First-principles data

Q: What does r2SCAN meta-GGA give for Hf$_3$Ir$_2$CuAl$_3$ intermetallic in P31m, trigonal?
A: The lattice parameter along the a axis is 7.193 Å and the c lattice constant is 3.337 Å.

Task: estimate the r2SCAN meta-GGA result for Pt$_{\mathrm{Ag}}$ (site 1 of 2) in HgAg$_2$GeTe$_4$ in I$\bar{4}$, tetragonal (1-in-8 replacement).
Answer: lattice parameter along the a axis 6.362 Å, c lattice constant 12.65 Å, average distance from the dopant site to its 4 nearest neighbors 2.602 Å and change in average atomic volume -1.009 %

Q: What does r2SCAN meta-GGA give for magnesium cadmium telluride (MgCd$_6$Te$_7$) in Cm, monoclinic?
A: The lattice parameter along the a axis is 8.019 Å, the cell length b is 13.89 Å and the c lattice constant is 26.57 Å.

Task: estimate the r2SCAN meta-GGA result for Ti4Ru5Ge in P4/mmm.
Answer: lattice parameter along the a axis 3.062 Å, c lattice constant 15.17 Å, mass per unit volume 8.983 g/cm3, ⟨d$_{NN}$⟩ 2.637 Å and minimum interatomic distance 2.608 Å

Task: estimate the DFT (PBEsol) result for Eu$_{\mathrm{La}}$ in lanthanum nickel oxide (La$_2$NiO$_4$) in Cmce, orthorhombic (Eu doping level: 12.5%).
Answer: lattice parameter along the a axis 5.329 Å, cell length b 12.61 Å, c lattice constant 5.338 Å, average distance from the dopant site to its 9 nearest neighbors 2.624 Å and change in average atomic volume -1.134 %

Task: estimate the r2SCAN meta-GGA result for Mn$_{\mathrm{Rh}}$ (site 1 of 2) in Rh$_3$Co$_{13}$ intermetallic in P$\bar{6}$m2, hexagonal (1-in-9 replacement).
Answer: lattice parameter along the a axis 5.074 Å, c lattice constant 8.238 Å, average distance from the dopant site to its 12 nearest neighbors 2.566 Å and change in average atomic volume -0.133 %

Q: What does r2SCAN meta-GGA give for Pd$_3$Al intermetallic in I4/mcm, tetragonal?
A: The lattice parameter along the a axis is 5.369 Å, the c lattice constant is 8.079 Å, the mass per unit volume is 9.875 g/cm3, the ⟨d$_{NN}$⟩ is 2.557 Å and the minimum interatomic distance is 2.514 Å.

Task: estimate the r2SCAN meta-GGA result for Fr$_3$OI in P6$_3$/mmc, hexagonal.
Answer: lattice parameter along the a axis 8.299 Å, c lattice constant 7.302 Å, mass per unit volume 6.191 g/cm3, ⟨d$_{NN}$⟩ 3.146 Å and minimum interatomic distance 2.895 Å

Q: What does r2SCAN meta-GGA give for O$_{\mathrm{N}}$ in molybdenum mononitride in P6$_3$/mmc, hexagonal (O doping level: 25%)?
A: The lattice parameter along the a axis is 2.831 Å, the c lattice constant is 11.72 Å, the average distance from the dopant site to its 6 nearest neighbors is 2.289 Å and the change in average atomic volume is 1.404 %.

Q: What does r2SCAN meta-GGA give for Pt$_2$Cu$_3$Zn$_3$ intermetallic in Pmmm, orthorhombic?
A: The lattice parameter along the a axis is 3.761 Å, the cell length b is 3.799 Å and the c lattice constant is 7.354 Å.

Task: estimate the DFT (PBEsol) result for barium holmium niobate in Fm$\bar{3}$m, cubic.
Answer: lattice parameter along the a axis 8.396 Å, mass per unit volume 7.054 g/cm3, ⟨d$_{NN}$⟩ 2.207 Å and minimum interatomic distance 1.988 Å
In experiments on it, a = 8.439 Å (polycrystal, powder X-ray diffraction).

Q: What does r2SCAN meta-GGA give for chromium iron gallium carbide (CrFe$_2$GaC) in P4/mmm, tetragonal?
A: The lattice parameter along the a axis is 3.796 Å and the c lattice constant is 3.977 Å.

Task: estimate the HSE06 hybrid DFT result for SrNbNO2 in I4cm.
Answer: lattice parameter along the a axis 5.562 Å, c lattice constant 8.625 Å, mass per unit volume 5.639 g/cm3, ⟨d$_{NN}$⟩ 2.039 Å and minimum interatomic distance 1.807 Å

Q: What does HSE06 hybrid DFT give for Mn$_{\mathrm{W}}$ in scheelite strontium tungstate in I4$_1$/a, tetragonal (1-in-8 replacement)?
A: The lattice parameter along the a axis is 5.421 Å, the c lattice constant is 12.05 Å, the average distance from the dopant site to its 4 nearest neighbors is 1.632 Å and the change in average atomic volume is -0.521 %.

Task: estimate the r2SCAN meta-GGA result for Ge$_5$Si$_7$C$_4$ in P1, triclinic.
Answer: lattice parameter along the a axis 3.508 Å, cell length b 6.098 Å and c lattice constant 12.46 Å

Task: estimate the r2SCAN meta-GGA result for N$_{\mathrm{C}}$ in RhYBC in P4/nmm, tetragonal (1-in-8 replacement).
Answer: lattice parameter along the a axis 3.695 Å, c lattice constant 7.710 Å, average distance from the dopant site to its nearest neighbor 1.433 Å and change in average atomic volume -0.547 %